Computed values

wurtzite GeSi | PBEsol | cell volume per atom 21.2 Å3/atom
lithium cobalt oxide (P4/mmm, #123) | PBE (remark: doubtful) | electronic density of states near the Fermi level (within about 0.2 eV) 0.638 states/eV per atom | energy relative to the R3̄m phase 197.6 meV atom⁻¹
Nb₂O₆SrTa (Amm2, #38), under uniaxial strain of +1.6% in the [001] direction | SevenNet-l3i5 (machine-learned potential) | ΔE vs. the undeformed cell 2.092 meV atom⁻¹ | uniaxial normal stress (compression negative) 3.142 GPa
NiRuSi₂ (P2₁, #4) | PBEsol | formation energy -0.69 eV per atom
Mo₂NbS₈W (P3m1, #156), +1% equibiaxial strain in (0001) | optB88-vdW (remark: doubtful) | electronic density of states near the Fermi level (within about 0.4 eV) 0.191 states/eV per atom
Ti2PtAu (P4/mmm), on the lattice of Ti2PtCu | PBEsol (remark: doubtful) | ⟨v_F⟩ 3.166 10⁵ m/s
CuMn₆N₂Zn (P4/mmm, #123) | LDA | cell volume per atom 10.0 Å3/atom
cubic lanthanum ferrite (Pm3̄m, #221) | PBE | total magnetic moment per atom 0.63 μB/atom [measured: LaFeO3 (orthorhombic perovskite, Pnma): saturation moment per atom = 0.0088 μB (single crystal, in a saturating field, weak ferromagnetic moment of canted antiferromagnet)]
CCrMoN (P6̄m2, #187), under an applied pressure of 8 GPa | PBEsol | volume change -2.064 %
rubidium lead fluoride (Pm3̄m, #221), under an applied pressure of 2 GPa | PBE (remark: doubtful) | lowest zone-center optical phonon frequency (negative if imaginary) 59.29 1/cm
Mg2VO4 (Fd-3m), spins ferromagnetic | HSE06 | highest spin magnetic moment among all atomic sites 1.086 μB
potassium aurate (Cmcm, #63), lattice parameters set to KCuO₂ values | PBEsol | lowest zone-center optical phonon frequency (negative if imaginary) -25.29 1/cm | mean electronic dielectric constant ε_∞ 3.607 | long-wavelength index of refraction (isotropic average) 1.899
Zr2GeSiS2 (P-4m2) | PBEsol | bulk modulus B 137 GPa
FeSe (P4/nmm), +3% uniaxial strain along [110] | LDA (remark: doubtful) | electronic density of states near the Fermi level (within about 0.2 eV) 0.676 states/eV per atom | ⟨v_F⟩ 2.651 10⁵ m/s | ΔE vs. the undeformed cell 7.143 meV atom⁻¹ | uniaxial normal stress (compression negative) 4.582 GPa
2H-gold | SevenNet-0 (machine-learned potential) | cell volume per atom 18.2 Å3/atom [measured: volume = 17.77 Å³/atom (diffraction)]
S₇SeSn₄ (P3m1, #156), +4.5% strain along [0001], no Poisson relaxation | r2SCAN+D3(BJ) | electron effective mass 0.40 mₑ
Hf₃N₄Ti (Pm3̄m, #221) | revPBE | formation energy -1.57 eV per atom
monoclinic sodium hydroxide, +2.25% equibiaxial strain in (010) | GW (G0W0@PBE) | theoretical direct gap E_g,dir 5.714 eV
CuIn₂Sn (Fm3̄m, #225), lattice parameters set to Ag₂CuSn values | MACE-MPA-0 (machine-learned potential) | elastic stiffness c11 166.4 GPa | elastic stiffness c12 194.5 GPa | elastic stiffness c44 -2.77 GPa
PbRuP2 (R3m) | revTPSS | electronic density of states near the Fermi level (within about 0.2 eV) 0.654 states/eV per atom | ⟨v_F⟩ 4.630 10⁵ m/s
CdS₃Sb (C2/m, #12) | PBE+D3(BJ) | formation energy -0.29 eV per atom
AlGaN₃Sc (P3m1, #156) | LDA | electron effective mass 0.46 mₑ
cubic antiperovskite lithium oxychloride | HSE06@PBE | theoretical direct gap E_g,dir 6.494 eV
HfO₈Zr₃ (P4̄m2, #115), +2.25% equibiaxial strain in (001) | PBEsol | theoretical direct gap E_g,dir 3.693 eV
BiS₃Sb (R3m, #160) | rev-vdW-DF2 | formation energy -0.41 eV per atom
Al₂BiLaO₆ (R32, #155) | LAK (remark: doubtful: it includes the strain energy of another functional's geometry) | formation energy -2.96 eV per atom
AuTm (Pm3̄m, #221) | PET-OMat-S (machine-learned potential) | cell volume per atom 22.4 Å3/atom [measured: volume = 21.73 Å³/atom (diffraction)]
GeSi₃Ti₂V₂ (Pmm2, #25), under uniaxial strain of -3% in the [001] direction | PET-MAD-S 1.6 (machine-learned potential) | cell volume per atom 14.1 Å3/atom
BiInTe₃, 2D sheet | HSE03 (remark: doubtful) | ionization potential 5.57 eV
AuNiSn₈ (C222, #21), -2% equibiaxial strain in (001) | r²SCAN | cell volume per atom 23.4 Å3/atom
silica (C222₁, #20) | LDA | lattice constant a 4.913 angstrom | cell length b 8.847 angstrom | c lattice constant 8.146 angstrom | crystallographic density D_x 2.254 g cm⁻³ | average nearest-neighbor distance ⟨d_NN⟩ 1.607 angstrom | shortest Si nearest-neighbor distance 1.602 angstrom [measured: a = 5.034, b = 8.755, c = 8.212 Å (diffraction, on the paper's own axes), density = 2.26 g/cm³ (α-tridymite, natural mineral)]
calcium iron hydride (Fm3̄m, #225) | PBEsol | G_VRH 46.89 GPa | E_Hill 112.8 GPa | elastic stiffness c11 138.4 GPa | elastic stiffness c12 25.57 GPa | elastic stiffness c44 41.44 GPa